Simulation summary

Formula, Symmetry, Case, Functional, CBM effective mass [mₑ], measured
wurtzite ZnS, "P63mc, no. 186", +1% biaxial strain parallel to (0001), GLLB-SC, 0.21, unstrained ZnS (P63mc): electron mass = 0.28 m_e (experimental value quoted from Madelung's 1992 compilation)
cubic ordered CsI0.25Br0.75, "Im-3m, no. 229", -, DFT (PBEsol), 0.30, -
tetragonal YScIn2N4, "I-4m2, no. 119", -, TPSS, 0.18, -
MgZnSSe, Pmm2, "+2.4% biaxial strain in the (010) plane, other dimensions held", GLLB-SC, 0.22, -
tetragonal LiInO2, "I41/amd, no. 141", "biaxially strained by +2% in the (001) plane, cell otherwise fixed", DFT (PBEsol), 0.28, -
cubic CaCl2, "Fm-3m, no. 225", -, optB88-vdW, 0.89, -
tetragonal ordered K0.5Li0.5Br, "P4/mmm, no. 123", -, DFT (r2SCAN), 0.41, -
tetragonal ordered Mg0.5Cd0.5Te, "P-4m2, no. 115", -, PBE+D3, 0.13, -